Computed values

Compound	Symmetry	System	experiment	Functional	Result
cubic Bi2Pt2O7 (bismuth platinate)	No. 227	-	-	DD-RSH-CAM	calculated largest eigenvalue gap in the neighborhood of the Fermi level 2.510 eV; calculated E_LUMO − E_HOMO 2.510 eV
Rb2AgCoCl6	Fm-3m	-	-	HSE06 hybrid DFT	calculated largest eigenvalue gap in the neighborhood of the Fermi level 2.337 eV; calculated E_LUMO − E_HOMO 2.337 eV
Ga2S2Te	I41md	-	-	TASK	calculated largest eigenvalue gap in the neighborhood of the Fermi level 3.094 eV; calculated E_LUMO − E_HOMO 3.094 eV
Rb2Sb2Al2O7	P-3m1	Cl substituting for O (5-fold site), 1 in 14	-	r2SCAN meta-GGA	calculated largest eigenvalue gap in the neighborhood of the Fermi level 1.895 eV; calculated E_LUMO − E_HOMO 0.957 eV
wolframite-type MgWO4	P2/c	Co substituting for W, 25% Co	undoped MgWO4 (wolframite, monoclinic, P2/c): band gap 4.06 eV	DD-r2SCANH	calculated largest eigenvalue gap in the neighborhood of the Fermi level 3.815 eV; calculated E_LUMO − E_HOMO 3.815 eV; net μ_spin per cell 3 μB; highest spin moment of any atom 1.091 μB
rhombohedral CdCN2 (cadmium cyanamide)	No. 166	-	-	DFT-LDA	calculated largest eigenvalue gap in the neighborhood of the Fermi level 2.173 eV; calculated E_LUMO − E_HOMO 2.173 eV
3R-molybdenum disulphide	No. 160	-	-	GAM	calculated largest eigenvalue gap in the neighborhood of the Fermi level 0.971 eV; calculated E_LUMO − E_HOMO 0.971 eV
monoclinic IrP2 (iridium diphosphide)	No. 14	-	optical gap 1.1 eV (300 K, direct)	r2SCAN+rVV10	calculated largest eigenvalue gap in the neighborhood of the Fermi level 0.780 eV; calculated E_LUMO − E_HOMO 0.780 eV
monoclinic ordered ZnS0.4Se0.2Te0.4	No. 8	V(S)^{0} defect (site 1 of 2), 30-atom host supercell	-	HSE06 hybrid DFT	calculated largest eigenvalue gap in the neighborhood of the Fermi level 2.387 eV; calculated E_LUMO − E_HOMO 2.387 eV
YSc4In2N7	C2/m	Lu substituting for Sc (site 1 of 2), 25% Lu	-	DD-r2SCANH	calculated largest eigenvalue gap in the neighborhood of the Fermi level 2.036 eV; calculated E_LUMO − E_HOMO 2.036 eV
monoclinic HfTi2GeO8	No. 8	Zr(Ti) defect (5-fold site), 1 out of 6	-	DD-r2SCANH	calculated largest eigenvalue gap in the neighborhood of the Fermi level 5.157 eV; calculated E_LUMO − E_HOMO 5.157 eV
brownmillerite dicalcium aluminate	-	-	-	DFT-LDA	calculated largest eigenvalue gap in the neighborhood of the Fermi level 3.624 eV; calculated E_LUMO − E_HOMO 3.624 eV